Formula; Space group; Case; Functional; Calculated direct band gap [eV]; experimental value
InGaAl3N5; R3m; +2% biaxial strain in the (0001) plane, other dimensions held; DFT-r2SCAN; 1.587; -
germanium-III; -; -; RPBE; 0.235; -
cubic KPbCl3; #221; -; WC; 1.834; -
tetragonal ordered Cd0.5Hg0.5Br2; #115; +0.75% biaxial strain parallel to (001); DFT (LDA); 1.479; -
WMoSeTe3; P3m1; +0.75% shear strain between [11-20] and [1-100]; HSE06@PBE; 1.535; -
rhombohedral ordered In0.4Ga0.6N; #160; -; DFT-PBEsol; 0.185; In0.4Ga0.6N (alloy, P63mc): band gap 2.05 eV (film, optical transmission)
orthorhombic YScGaN3; #65; -; DFT-HSE06; 1.642; -
rutile tin(IV) oxide; -; -; DFT-PBE; 0.977; band gap 3.7 eV (n-type)
tetragonal BaAl2ZrO6; #123; -; WC; 2.105; -
GeSnSe2; Pma2; -; DFT-PBE; 0.506; -
tetragonal RbPbI2Br; #123; at p = 2 GPa; PBE0@PBE; 2.347; -
monoclinic ordered Na0.5Li0.5Ta0.5Nb0.5O3; #5; -2% biaxial strain parallel to (100); HSE06@PBE; 5.929; -
CdS; P63mc; on the lattice of CdSe; PBE+D3(BJ); 0.851; unstrained CdS (P63mc): band gap 2.42 eV
Sc3Al2N5; R-3m; -4.5% biaxial strain in the (0001) plane; r2SCANh; 2.169; -
tetragonal ordered Ba0.5Sr0.5HfO3; #123; in the BaSrTi2O6 lattice; DFT-PBE; 3.923; -
AlB3As4; P-6m2; -; DFT (LDA); 0.487; -
trigonal Cd3S2Te; #156; -; PBE0; 1.264; -
orthorhombic B8N7As; #42; -; HSE06@PBE; 2.954; -
MgZnO2; Pmn21; at 5 GPa; DFT-PBEsol; 1.868; MgZnO2 (alloy, P63mc): band gap 4.5 eV (film)
rhombohedral ordered Mg0.5Cd0.5Ge0.5Si0.5O3; #146; -; PBE0@PBE; 5.813; -
rhombohedral ordered Cd0.5Zn0.5Te; #160; -; PBEsol+U; 0.741; -
rhombohedral moly disulfide; -; -; HSE06@PBE; 2.349; -
HfGeO4; I41/a; at 5 GPa; DFT (LDA); 4.388; -
trigonal CaH12O6Br2; #150; -; HSE06@PBE; 5.479; -